Computed values

1. GeBi$_2$STe$_3$ (R3m): mBEEF calculated electronic band gap 0.31 eV
2. AgBrCl3In (P1, triclinic): HISS+SOC calculated electronic band gap 4.42 eV
3. SiF$_4$ (I$\bar{4}$3m): rVV10 calculated electronic band gap 7.44 eV
4. Ba2SnPbO6 (C2/m), -2% uniaxial strain along [100]: TPSS calculated electronic band gap 0.59 eV
5. Ca$_2$Au (Cmce), under uniaxial strain of +1% in the [100] direction: HISS calculated electronic band gap 0.00 eV
6. Hf$_2$CAs (P6$_3$/mmc): BEEF-vdW calculated electronic band gap 0.00 eV
7. InGaAlN$_3$ (P3m1): SCAN+rVV10 calculated electronic band gap 1.13 eV
8. Na2H2SSe (Pm): WC calculated electronic band gap 2.72 eV
9. Zn$_2$OSe (P3m1), pressurized to 1 GPa: LDA calculated electronic band gap 0.00 eV
10. NaHS (I4/m): evGW0@r2SCAN calculated electronic band gap 5.34 eV
11. AgNiP (P4/nmm): optB86b-vdW calculated electronic band gap 0.00 eV
12. Ag$_2$O (Imma): HSE06 calculated electronic band gap 0.88 eV [experiment: Ag2O (Pn-3m): band gap 1.2 eV (300 K)]
13. Co2Sn2Ge (P-3m1): HSE06 calculated electronic band gap 0.00 eV
14. Au$_2$P$_2$SeS$_3$ (P1): LDA (remark: doubtful: the gap is so narrow that the bands may be crossed or inverted) calculated electronic band gap 0.04 eV
15. AgGaSe$_2$ (P$\bar{4}$m2): B1WC calculated electronic band gap 0.84 eV [experiment: AgGaSe2 (I-42d): band gap 1.76 eV (powder, room-temperature reflectance)]
16. Al$_3$ScO$_6$ (R$\bar{3}$): evGW0@r2SCAN calculated electronic band gap 7.11 eV
17. AsPTe$_3$ (P2/m): HSE12s calculated electronic band gap 0.31 eV
18. Sr3As2 (P-3m1): HSE03 calculated electronic band gap 0.97 eV
19. CaMg$_5$Se$_6$ (C2/m), pressurized to 8 GPa: DD-RSH-CAM calculated electronic band gap 3.64 eV
20. BaMgZn2Ga2 (P-3m1): HSE06 calculated electronic band gap 0.00 eV
21. Zn$_3$GaAlSe$_6$ (R3m): HSE06 calculated electronic band gap 0.22 eV
22. GeSbTe$_3$ (R3m), under uniaxial strain of -0.8% in the [1$\bar{1}$00] direction: optB88-vdW calculated electronic band gap 0.00 eV
23. Ti3Zn6Si2Ge (C2/m): HSE06 calculated electronic band gap 0.00 eV
24. CaBiSe$_3$ (C2/m): DD-PBE0+SOC calculated electronic band gap 1.11 eV